| compound | symmetry | functional | result | measured |
|---|---|---|---|---|
| 3C-Ag | - | BEEF-vdW | rigidity modulus μ of the isotropic aggregate 23.8 GPa; E$_{iso}$ 64.4 GPa; isotropic Poisson ratio ν 0.355; C$_{11}$ 91.0 GPa; C$_{12}$ 65.6 GPa; C$_{13}$ 65.6 GPa | shear modulus 29 GPa (fcc), Young's modulus 82.7 GPa (293 K, isotropic aggregate), Poisson's ratio 0.37 (fcc, 298 K), C11 124 GPa (single crystal, 300 K), C12 93.4 GPa (fcc, 298 K) |
| α-BeH2 | Ibam | DFT (r2SCAN) | cell volume per atom 8 Å^3/atom | volume 8.09 Å³/atom (diffraction) |